First-principles data

Rh2Nd3Ge2 (No. 57) by r2SCAN meta-GGA (remark: 4f moments left out) => total magnetic moment per atom 0.00 Bohr magnetons per atom
Au by r2SCAN meta-GGA => total magnetic moment per atom 0.00 Bohr magnetons per atom
Sc4Sb3Te (No. 194) by r2SCAN+rVV10 => total magnetic moment per atom 0.00 Bohr magnetons per atom
Zr4BN2 (C2/m) by r2SCAN meta-GGA => total magnetic moment per atom 0.00 Bohr magnetons per atom
eta-carbide-type Co3W3N by r2SCAN meta-GGA => total magnetic moment per atom 0.77 Bohr magnetons per atom
PdNbTi2 (No. 123) by r2SCAN+rVV10 => total magnetic moment per atom 0.00 Bohr magnetons per atom
Al4Se3 (Pnnm) by r2SCAN+rVV10 => total magnetic moment per atom 0.00 Bohr magnetons per atom
Hg2CaSe2S (No. 36) by r2SCAN+rVV10 => total magnetic moment per atom 0.00 Bohr magnetons per atom
Co7Al3 (C2/m) by r2SCAN meta-GGA => total magnetic moment per atom 1.06 Bohr magnetons per atom
Nb2CH (P3m1) by r2SCAN meta-GGA => total magnetic moment per atom 0.00 Bohr magnetons per atom
As2Se (P-3m1) by r2SCAN+D4 => total magnetic moment per atom 0.00 Bohr magnetons per atom
Al3Co3Si4 (No. 229) by r2SCAN meta-GGA => total magnetic moment per atom 0.00 Bohr magnetons per atom
PdCs2As2 (No. 63) by r2SCAN+rVV10 => total magnetic moment per atom 0.00 Bohr magnetons per atom
MnYGe (No. 62) by r2SCAN+rVV10 => total magnetic moment per atom 0.00 Bohr magnetons per atom
In5TlS7 (No. 11) by r2SCAN+rVV10 => total magnetic moment per atom 0.00 Bohr magnetons per atom
ZrSiO4 (I41/amd) by HSE06 hybrid DFT => total magnetic moment per atom 0.00 Bohr magnetons per atom
CaTh4Bi5 (Immm) by r2SCAN meta-GGA => total magnetic moment per atom 0.00 Bohr magnetons per atom
AlYC (No. 63) by r2SCAN meta-GGA => total magnetic moment per atom 0.00 Bohr magnetons per atom
SrGa2O(BO3)2 (R-3c) by r2SCAN meta-GGA => total magnetic moment per atom 0.00 Bohr magnetons per atom
InSr3P3 (No. 62) by r2SCAN+rVV10 => total magnetic moment per atom 0.00 Bohr magnetons per atom
CoMoB2 (No. 62) by r2SCAN meta-GGA (remark: the magnetic order is undecided) => total magnetic moment per atom 0.00 Bohr magnetons per atom
antiperovskite RhFe3N (No. 221) by r2SCAN meta-GGA => total magnetic moment per atom 1.92 Bohr magnetons per atom; vs expt.: net moment 1.66 μB/atom (from the saturation magnetisation)
Ag5Pd3 (No. 166) by rev-vdW-DF2 => total magnetic moment per atom 0.00 Bohr magnetons per atom
TiSe5 (Cmcm) by rev-vdW-DF2 => total magnetic moment per atom 0.00 Bohr magnetons per atom
Cd(NH2)I (Pnma) by r2SCAN+D4 => total magnetic moment per atom 0.00 Bohr magnetons per atom
BiPd2Ba (No. 59) by r2SCAN meta-GGA => total magnetic moment per atom 0.00 Bohr magnetons per atom
In2MnF6 (No. 2) by r2SCAN+rVV10 => total magnetic moment per atom 0.00 Bohr magnetons per atom
AlGaZnS4 (No. 82) by r2SCAN meta-GGA => total magnetic moment per atom 0.00 Bohr magnetons per atom
SnIn2Se4 (No. 66) by rev-vdW-DF2 => total magnetic moment per atom 0.00 Bohr magnetons per atom
InHgCs2Br6 (No. 225) by r2SCAN+rVV10 => total magnetic moment per atom 0.00 Bohr magnetons per atom
Hf2YB6 (No. 191) by r2SCAN meta-GGA => total magnetic moment per atom 0.00 Bohr magnetons per atom
GaNiY2Si5 (No. 38) by r2SCAN meta-GGA => total magnetic moment per atom 0.00 Bohr magnetons per atom